Simulation summary

Compound; Symmetry; Case; Theory; Calculated energy gap [eV]; expt.
Ba4CaTe5; R-3m; +3% biaxial strain in the (0001) plane; DFT-r2SCAN; 1.8; -
Ba2IrCuO6; Fm-3m; -; PBEsol+SOC; 0.0; -
PdPt3S8; R-3m; -; DFT (LDA); 0.3; -
Pd6SbTe2; I4mm; +1% biaxial strain in the (001) plane, other dimensions held; DFT-HSE06; 0.0; -
hexagonal lithium peroxide; P63/mmc; +0.75% uniaxial strain along [1-100]; TASK; 3.7; unstrained LiO (P63/mmc): optical gap 3.0 eV (powder, 295 K, UV/Vis diffuse reflectance)
Zn5RuSc; P4/mmm; +1.2% biaxial strain in the (001) plane; DFT-HSE06; 0.0; -
Hg3BeTe4; P-4m2; -; B3LYP; 0.8; -
GaInAl2N4; C2/m; -; DD-r²SCANH; 3.8; -
Pt2SnSTe4Se; Cm; +1.5% shear strain between [001] and [010]; HSE06+D3(BJ); 0.0; -
NiCo2Fe3Mn6; Cm; +1.5% biaxial strain in the (001) plane; r²SCAN+rVV10; 0.0; -
C12H10Cl2HgN2O4; P-1; at 2 GPa; vdW-DF-cx; 1.8; -
BiTaLi6O8; Fmm2; -2% uniaxial strain along [010]; evGW0@r²SCAN; 4.9; -
MnCo2Fe9; P4/mmm; -; PBEsol+SOC; 0.0; -
AgNCO; Pm; -; PBEsol+D3(BJ); 1.3; -
Al6Te2Se3S; P3m1; -2% biaxial strain in the (0001) plane; HSE06+D3; 1.3; -
Al4CuPt2; R-3m; -; HLE17; 0.0; -